First-principles data

| compound | symmetry | case | functional | remark | result | measured |
|---|---|---|---|---|---|---|
| L12 TiPt₃ | - | at 8 GPa | r²SCAN | - | wavenumber of the lowest-lying optical phonon at the Brillouin zone centre (negative if imaginary) 109.7 cm^-1 | - |
| Sc5FeSe6 | P-31m | on the lattice of Sc5FeTe6 | r²SCAN | doubtful: the cells may be in different spin or electronic states, so their differences needn't come from the stated change; without LO-TO splitting | highest optical phonon frequency at Γ 163 cm^-1 | - |
| Nb2Ga3Pd3 | C222 | - | MACE-MPA-0 (machine-learned potential) | doubtful: it relaxed to a cell whose proportions differ from the given one's by over 8% | Γ-point frequency of the computational cell's topmost phonon branch 189.0 cm^-1; enthalpy of mixing ΔH_mix from the I4/mmm end members NbPd₃ and NbGa₃ 27.09 meV per atom | - |
| TaWMoAs3 | R3 | - | r²SCAN | - | electronic DOS in a window of about ±0.2 eV centered on the Fermi energy 0.570 states/eV per atom; polarization-averaged intraband plasma energy 4.385 eV; ω_p (basal plane) 3.773 eV; ħω_p,c 5.404 eV; directionally averaged resistivity–mean free path product 12.25 10⁻¹⁶ Ω m²; basal-plane ρλ 14.94 10⁻¹⁶ Ω m² | - |
| PdSeO₄ | C2/c | - | GGA-PBEsol | - | ⟨d_NN⟩ (Se site, 4-fold coordination) 1.682 Å | - |
| GaAl2B2Sb5 | R3m | - | r²SCAN | - | wavenumber of the lowest-lying optical phonon at the Brillouin zone centre (negative if imaginary) 40.02 cm^-1; lattice thermal conductivity at room temperature, averaged over x, y and z 21.26 W/m-K; in-plane (⊥ c) lattice thermal conductivity at room temperature 25.12 W/m-K; average κ_L at room temperature (isotopically pure) 22.23 W/m-K | - |
| davemaoite (CaSiO₃) | Pm-3m | uniaxial strain ∥ [001]: +2%, transverse dimensions constant | r²SCAN | - | average nearest-neighbor distance 1.941 Å; smallest first-neighbour distance of calcium 2.525 Å; maximum first-shell Ca–neighbour separation r_max 2.550 Å | - |
| VWO₅ | Amm2 | at the lattice parameters of RuWO₅ | r²SCAN | - | wavenumber of the lowest-lying optical phonon at the Brillouin zone centre (negative if imaginary) -559.6 cm^-1 | - |
| ordered Hf₀.₂₅Zr₀.₅Ti₀.₂₅O₂ | I-42m | under biaxial strain of +2% in the (001) plane, other dimensions fixed | HSE | - | average nearest-neighbor distance 1.992 Å; smallest first-neighbour distance of hafnium 2.215 Å; maximum first-shell Hf–neighbour separation r_max 2.222 Å | - |
| CaS2 | I4/mcm | - | GLLB-SC | - | CBM effective mass 0.58 m_e | - |
| RbAuSe | Cmcm | - | HSE | - | mass per unit volume 5.781 g/cc; average nearest-neighbor distance 2.788 Å; length of lattice vector a 6.921 Å; unit cell dimension b 8.446 Å; cell parameter along the c axis 7.104 Å; ⟨d_NN⟩ (Rb site, 13-fold coordination) 3.855 Å | a = 6.782, b = 8.332, c = 6.744 Å (diffraction, on the paper's own axes) |
| SrTiIrIn | F-43m | - | PBEsol+DMFT | - | maximum long-time d-shell magnetic moment in the paramagnetic phase 0.077 Bohr magnetons; highest instantaneous on-site magnetic moment of the d electrons 1.695 Bohr magnetons | - |